YCuZrS4 (Imma, #74) / r2SCAN / mean atomic volume: 22 Å³ per atom
ZnMnF6 (R-3, #148) / r2SCAN+U / mean atomic volume: 12 Å³ per atom
Ba3Ge2N2 (P2_1/m, #11) / r2SCAN+rVV10 / mean atomic volume: 26 Å³ per atom [experiment: volume = 25.83 Å³/atom (diffraction)]
YBiNi2O6 (R3, #146) / r2SCAN+U / mean atomic volume: 12 Å³ per atom
ErAgS2 (I4_1md, #109) / r2SCAN / mean atomic volume: 21 Å³ per atom
In5As3Se3 (Pmm2, #25) / r2SCAN+rVV10 / mean atomic volume: 29 Å³ per atom
BaNd2MnS5 (I4/mcm) / r2SCAN / mean atomic volume: 24 Å³ per atom [experiment: volume = 23.64 Å³/atom (diffraction)]
Ba3VO5 (I4/mcm, #140) / r2SCAN+U / mean atomic volume: 17 Å³ per atom